Simulation summary

AgCuAl₂S₄ [I-42m, No. 121], under 5 GPa pressure by PET-MAD-S 1.6 (machine-learned potential) -> average volume per atom 18.6 Å³/atom
Sn4Si9C [Cm] by HSE06 -> average volume per atom 21.6 Å³/atom
MoW3Te8 [Pm] by r2SCAN+D3(BJ) -> average volume per atom 26.0 Å³/atom
Pb₄SSeTe₂ [Imma, No. 74], Imma-ordered, unlike-pair fraction 46% by r2SCAN -> average volume per atom 31.3 Å³/atom
Cd₃SbI₃ [Pm, No. 6] by SG4 -> average volume per atom 40.8 Å³/atom
SrMgAg2Au3 [C2] by MACE-MPA-0 (machine-learned potential) -> average volume per atom 21.0 Å³/atom
K₂PbHfSe₄ [P2/m, No. 10] by r2SCAN -> average volume per atom 28.9 Å³/atom
SrOs₂O₆ [P6₃/mcm, No. 193] by PBEsol -> average volume per atom 14.0 Å³/atom
CoPt₄Ni₃ [I4/mmm, No. 139], under 1.5 GPa pressure by EAM (force field) -> average volume per atom 12.6 Å³/atom
La₂Co₂PbGe₃Si₂ [Cm, No. 8] by r2SCAN -> average volume per atom 19.2 Å³/atom
Sr₂ScNbO₆ [I4/m, No. 87] by r2SCAN -> average volume per atom 13.2 Å³/atom
Mg₂CuAlS₄ [I-42m, No. 121] by PBEsol -> average volume per atom 20.3 Å³/atom
Mg₂Cu₃Si [R-3m, No. 166] by r2SCAN -> average volume per atom 14.0 Å³/atom
Cd₈Ge [I4/mmm, No. 139] by PBEsol -> average volume per atom 20.8 Å³/atom
AlGaSnBi₂ [I-4m2, No. 119] by PBEsol -> average volume per atom 25.5 Å³/atom
MoWPt₄Si₆ [Pm, No. 6], -1% (001) biaxial strain by PET-OMAD-S (machine-learned potential) -> average volume per atom 14.4 Å³/atom
Sc₂Co₉Ga [P4/mmm, No. 123] by MACE-MPA-0 (machine-learned potential) -> average volume per atom 12.5 Å³/atom
Ru₃Pt [Imm2, No. 44] by HSE03 -> average volume per atom 13.7 Å³/atom
Ti3Co4Pt [R-3m] by r2SCAN -> average volume per atom 12.6 Å³/atom
Ta₂IrAl₃ [P6₃/mmc, No. 194], under 16 GPa pressure by PBEsol -> average volume per atom 14.2 Å³/atom
ScMn2B6 [Immm], spins alternating (010) planes by PBEsol -> average volume per atom 8.4 Å³/atom
Sc₂Au₂In₃ [C2/m, No. 12] by PET-MAD-S 1.6 (machine-learned potential) -> average volume per atom 21.8 Å³/atom
fluorite-type PtAl2 [Fm-3m], -1% uniaxial strain along [111] by EAM (force field) -> average volume per atom 16.9 Å³/atom [observed: unstrained PtAl2 (Fm-3m): volume 17.20 Å³/atom (diffraction)]
Ti₅Se₄ [I4/m, No. 87] by HSE06 -> average volume per atom 17.8 Å³/atom
CoAgCu₆ [P2/m, No. 10] by EAM (force field) -> average volume per atom 12.6 Å³/atom
MoCo₅Pt₆ [Immm, No. 71] by EAM (force field) -> average volume per atom 13.3 Å³/atom
Pt₃Pd₇ [Amm2, No. 38] by PBEsol -> average volume per atom 14.6 Å³/atom
CSe₂ [P4₂/mnm, No. 136], at 0.5 GPa, starting from the P42/mnm structure by HSE06+D3 -> average volume per atom 31.4 Å³/atom
ZnHfO₃ [R3c, No. 161] by PBEsol -> average volume per atom 11.4 Å³/atom
MgPt₂Al [P4/mmm, No. 123], uniaxially strained by -0.5% along [001] by LAK -> average volume per atom 15.2 Å³/atom
NiCu₄ [I4/mmm, No. 139] by PBEsol -> average volume per atom 11.1 Å³/atom
PbSn₂Mg₂Te₅ [I4mm, No. 107] by r2SCAN -> average volume per atom 30.8 Å³/atom